DFT results

Y4C7 (P21/c), interstitial O by r2SCAN => binding energy of an extra oxygen atom to the host lattice 2.92 eV, ΔV on adding one O atom 6.2 Å³, change in total magnetization of the cell upon insertion of one O atom 0.00 μB
cubic barium plutonate by r2SCAN => E_f -3.29 eV per atom; vs experimental value: BaPuO3 (Pnma): formation enthalpy = -1661 kJ/mol (a second-law value, by Knudsen-cell mass spectrometry)
TiSi2-type titanium digermanide, (131) surface plane by r2SCAN+rVV10 => workfunction 4.37 eV
ScCu₂Si₂ (I4/mmm, No. 139), (103) surface plane by r2SCAN (remark: on (103), next to Cu, Sc and Si) => E_FS(N₂ dissociation, adjacent fragments, r²SCAN) -0.35 eV